crystal  space group  case  measured  functional  remark  result
Ba2TiFeO6  Fm-3m  -  -  r2SCAN+rVV10  -  density of states within about 0.4 eV of the Fermi energy 0.166 states/eV per atom; spin polarization around the Fermi energy 89.90 %; maximum local spin moment 3.448 Bohr magnetons
Ag2Ga2TeSe3  #1  -  -  r²SCAN  -  formation enthalpy -0.35 eV atom⁻¹
(110)-oriented Fe5Sn surface  #12  film 14.2 angstroms in thickness  -  HSE  -  E_vac − EF 3.52 eV
zinc-blende beryllium selenide  -  Se-site I (I_Se), 1/27 substitution  -  GGA-PBEsol  doubtful  substitution energy 2.58 eV
PbCl2-type europium dichloride  -  neutral Eu vacancy (V_Eu), 24-atom host supercell  -  GGA-PBEsol  -  net spin magnetisation per cell 47 Bohr magnetons; maximum local spin moment 6.670 Bohr magnetons
CaCuO2  Cmmm  (110) surface, 18.9 Å film  bulk CaCuO2 (P4/mmm): band gap = 1.5 eV  r²SCAN  -  calculated Eg 0.00 eV
Ba7Tl12Zn2S14  #1  short dopant–dopant distance  -  HISS  doubtful: it includes the strain energy of another functional's geometry  pairwise interaction energy ΔE_int (positive = repulsive) -0.735 eV
KMnO4  Pnma  -  -  HSE  -  calculated smallest direct gap 3.573 eV
ZrSnS4  #15  -  -  r2SCAN+D3(BJ)  -  electron effective mass 0.65 m_e
Sc4Ge2N  #139  -  -  r2SCAN+D3(BJ)  -  V/N 18.0 Å^3/atom
Ba2Pd4ZnAs3  #115  Pd-site Pt (Pt_Pd) (site 2 of 3), 1/16 substitution  -  SevenNet-l3i5 (machine-learned potential)  doubtful: the cells may differ in a second way, such as a distortion that only some of them made, so their differences needn't come from the stated change  substitution energy 0.01 eV
aluminium oxychloride  #29  -  AlOCl (Pmmn): volume = 16.71 Å³/atom (diffraction)  HSE06+D3  -  V/N 19.1 Å^3/atom
Ta6Ru7  R-3m  -  -  GGA-PBEsol  -  bulk modulus B 277 GPa
(100)-oriented HfVGa surface  #129  film 7.4 angstroms in thickness  -  r²SCAN  -  avg. NN distance rNN 2.598 Å; separation of the film's two opposite outermost atomic planes 5.803 Å; shortest interatomic distance 2.491 Å
ordered Ga0.625Al0.375Sb  #8  Sb-site Sn (Sn_Sb) (site 2 of 8), 1/24 substitution  -  r²SCAN  -  unit cell dimension a 7.532 Å; unit-cell parameter b 4.349 Å; lattice constant c 28.50 Å; average bond length at the dopant site (4 nearest neighbors) 2.622 Å; relative change in mean atomic volume -0.019 %
Bi2Sb4Se3Te6  #156  Bi-site Pb (Pb_Bi) (next to 6 Te), 1/6 substitution  -  r2SCAN+rVV10  -  substitution energy 0.04 eV